Calculated properties

Within r2SCAN, orthorhombic Cl4MnNa2 (space group Pbam, #55) (treated as non-magnetic) (remark: doubtful: it includes the strain energy of another functional's geometry) is found to have an energy difference ΔE with respect to the ferromagnetically initialised state of 3515 meV per Mn atom. trigonal InN3ScY (space group P3m1, #156) (+1.5% biaxial strain parallel to (0001)) was studied in PET-OMAD-S (machine-learned potential), where its E_strain equals 6.565 meV atom⁻¹ and its mean in-plane stress (negative in compression) equals 5.432 GPa. Within MACE-MPA-0 (machine-learned potential), InPbS2 (space group P4/mmm) is found to have a G_Hill of 20.72 GPa, a Young's modulus (Voigt–Reuss–Hill average) of 55.15 GPa, a second-order elastic constant C11 of 81.29 GPa, a second-order elastic constant C12 of 52.61 GPa, a second-order elastic constant C13 of 28.44 GPa and a second-order elastic constant C33 of 106.9 GPa. cubic GeTe was studied in PBEsol, where its calculated direct band gap equals 0.326 eV. Within LDA, tetragonal AlBi2O6Ti (space group I4/m, #87) (3 GPa) is found to have a calculated band-gap energy of 0.0 eV. monoclinic Hg6S3Se2Te (space group Cm, #8) (lattice fixed to that of Cd6S3Se2Te) was studied in PBEsol, where its avg. NN distance r_NN equals 2.570 Å and its average distance from the Hg site to its 4 nearest neighbors equals 2.615 Å. Within r2SCAN, rhombohedral CrF12K4Pt (space group R-3m, #166) (+1.5% biaxial strain parallel to (0001)) (remark: doubtful) is found to have a mean density of states in a window of roughly ±0.4 eV centred on E_F of 0.209 states/eV per atom and an electron spin polarization in an energy window around E_F of 89.73 %. Within GFN1-xTB (tight binding), ST12 Ge is found to have a mean atomic volume of 22 Å³/atom. Measurements on it find a volume of 20.45 Å³/atom (diffraction). tetragonal AlInSb2 (space group P-4m2, #115) was studied in LDA, where its bulk elastic modulus equals 51 GPa. rhombohedral GeRu4Si3 (space group R3, #146) was studied in PET-OMat-S (machine-learned potential), where its second-order elastic constant C44 equals 74.87 GPa. hexagonal MoPt9 (space group P-6m2, #187) was studied in PBEsol, where its E_f equals 0.0 eV per atom. Within r2SCAN, tetragonal MgO5Zn4 (space group I-4m2, #119) (uniaxial strain ε = -2.25% along [001]) is found to have an E_strain of 0.904 meV atom⁻¹ and a uniaxial normal stress (compression negative) of -0.994 GPa. cubic AlCoCuNi (space group F-43m, #216) was studied in RPBE (remark: not the ground state), where its mean density of states in a window of roughly ±0.2 eV centred on E_F equals 1.296 states/eV per atom, its mean Fermi velocity ⟨v_F⟩ equals 2.367 10⁵ m/s, its electron spin polarization in an energy window around E_F equals -65.12 % and its largest local spin magnetic moment μ_spin equals 1.119 Bohr magnetons. Within PBEsol, orthorhombic GeMgN2 (space group Pna2_1, #33) is found to have a lattice parameter along the a axis of 5.499 Å, a b-axis length of 6.620 Å, a unit-cell parameter c of 5.174 Å, a D_calc of 4.407 g cm⁻³, an avg. NN distance r_NN of 1.913 Å and a d_min(N–first shell) of 1.853 Å. As measured, it has a = 5.502, b = 6.625, c = 5.184 Å (293 K, powder XRD, on the paper's own axes) and a density of 4.41 g/cm³ (X-ray density, X-ray powder diffraction). Within HSE06, ZrTiO4 (space group Pmmm) is found to have a calculated direct band gap of 3.425 eV. Experiment gives ZrTiO4 (alloy, Pbcn) a band gap of 3.65 eV (diffuse reflectance at room temperature). Within PBE, GaAl4As5 (space group R3m) (+3.6% biaxial strain in the (0001) plane, other dimensions held) is found to have a calculated direct band gap of 0.518 eV. Within AM05, cubic CoFe (space group Pm-3m, #221) is found to have an E_f of 0.0 eV per atom. cubic O2Ti (space group Fd-3m, #227) was studied in PBEsol, where its calculated band-gap energy equals 3.3 eV. In experiments on O2Ti (anatase, I41/amd), the band gap is 3.2 eV. hexagonal MoS2Se2W (space group P-6m2, #187) was studied in r2SCAN, where its electron band mass equals 0.50 m_e. cubic BaO3Sn was studied in PET-MAD-S 1.6 (machine-learned potential), where its mean atomic volume equals 14 Å³/atom. When BaO3Sn (Pm-3m) is measured, the volume is 13.87 Å³/atom (diffraction). WC3O8 (space group C2) was studied in LDA, where its mean atomic volume equals 9 Å³/atom. Within PBEsol, tetragonal Au2FeNi (space group P4/mmm, #123) (remark: not the ground state) is found to have a mean density of states in a window of roughly ±0.2 eV centred on E_F of 1.315 states/eV per atom, a mean Fermi velocity ⟨v_F⟩ of 2.413 10⁵ m/s, an electron spin polarization in an energy window around E_F of -74.50 % and a largest local spin magnetic moment μ_spin of 2.955 Bohr magnetons. Within PBEsol, orthorhombic Al3Ru2Ti3 (space group Pmm2, #25) (remark: doubtful: it includes the strain energy of another functional's geometry) is found to have an E_f of -0.5 eV per atom. Within GLLB-SC, orthorhombic HfO4Zr (space group Cmmm, #65) (remark: doubtful) is found to have an electron band mass of 1.01 m_e. trigonal Hf2SSe5Zr (space group P3m1, #156) was studied in PBE+D3(BJ) (remark: doubtful: the gap is so narrow that the bands may be inverted), where its electron band mass equals 0.48 m_e. wurtzite LiF (space group P63mc) (-2% biaxial strain in the (11-20) plane) was studied in WC, where its E_strain equals 1.628 meV atom⁻¹ and its mean in-plane stress (negative in compression) equals -1.012 GPa. Sr2HfSnO6 (space group I4/m) was studied in PBE (remark: doubtful: it includes the strain energy of another functional's geometry), where its total-energy difference E − E_P4/mmm equals -35.50 meV atom⁻¹. tetragonal CaGa2Mn2 (space group I4/mmm, #139) was studied in MACE-MPA-0 (machine-learned potential), where its bulk elastic modulus equals 62 GPa. rhombohedral AsGaInSb (space group R3m, #160) was studied in PBE, where its lowest zone-center optical phonon frequency (negative if imaginary) equals 42.34 cm⁻¹. α-Al2O3 (-1.2% biaxial strain parallel to (0001)) was studied in PBE, where its E_strain equals 4.681 meV atom⁻¹ and its mean in-plane stress (negative in compression) equals -6.870 GPa. tetragonal AlCuMnZn (space group P4mm, #99) (12 GPa) was studied in LDA, where its mean density of states in a window of roughly ±0.2 eV centred on E_F equals 0.434 states/eV per atom, its mean Fermi velocity ⟨v_F⟩ equals 4.175 10⁵ m/s, its electron spin polarization in an energy window around E_F equals -26.53 % and its largest local spin magnetic moment μ_spin equals 2.080 Bohr magnetons. orthorhombic Nb2O9Pb3Zr (space group Cmmm, #65) was studied in r2SCAN, where its mean density of states in a window of roughly ±0.4 eV centred on E_F equals 0.314 states/eV per atom.